r2SCAN+D4 gives cubic trimolybdenum heptaantimonide in Im$\bar{3}$m, No. 229 a formation energy of -0.03 eV/atom. r2SCAN+D4 gives antifluorite dimagnesium germanide a bulk modulus of 57 GPa. Experiment gives it a bulk modulus of 54.6 GPa (Voigt average from measured stiffnesses). DFT (r2SCAN) predicts that Mo5Ge3 in P63/mcm has a magnetic moment of 0.10 μB/atom. hybrid DFT (HSE06) predicts that BiTaO4 in Pnna has an electronic permittivity of 4.95. DFT (r2SCAN) predicts that cubic aluminum monophosphide has a formation energy of -0.75 eV/atom. In experiments on it, the formation enthalpy is -166.5 kJ/mol (single crystal, 298 K). optB86b-vdW predicts that Bi12SiO20 in I23 has a volume of 15.7 Å³/atom. In experiments on Bi12SiO20 (I23), the volume is 15.63 Å³/atom (diffraction). vdW-DF3-opt2 predicts that rhombohedral chromic bromide in R$\bar{3}$, No. 148 has a lattice constant a of 6.308 Å and a lattice constant c of 18.094 Å. Experimentally, it has a = 6.26 Å (hR8). vdW-DF2 predicts that C15 CaAl2 in Fd-3m has a bulk modulus of 50 GPa. In the lab, it shows a bulk modulus of 47 GPa. BLYP predicts that rutile iron difluoride in P4$_{2}$/mnm, No. 136 has an elastic constant C33 of 143 GPa, an elastic constant C44 of 31.8 GPa and an elastic constant C66 of 66.1 GPa. Measurements on it find a C33 of 173.2 GPa (298 K). MS2 predicts that 1T-TiTe2 in P-3m1 has a volume of 26.6 Å³/atom. Experiment gives it a volume of 26.76 Å³/atom (diffraction). vdW-DF3-opt2 predicts that monoclinic Li$_{2}$SO$_{4}$·H$_{2}$O in P2$_{1}$, No. 4 has a formation energy of -1.73 eV/atom. When it is measured, the formation enthalpy is -1.7961 eV/atom (298 K). r2SCANh predicts that orthoferrite samarium ferrite in Pnma, No. 62 (remark: in its own antiferromagnetic order; 4f moments left out) has a magnetic moment of 0.00 μB/atom. When it is measured, the saturation moment per atom is 0.0082 μB (orthoferrite, in a saturating field, weak ferromagnetic moment of canted antiferromagnet).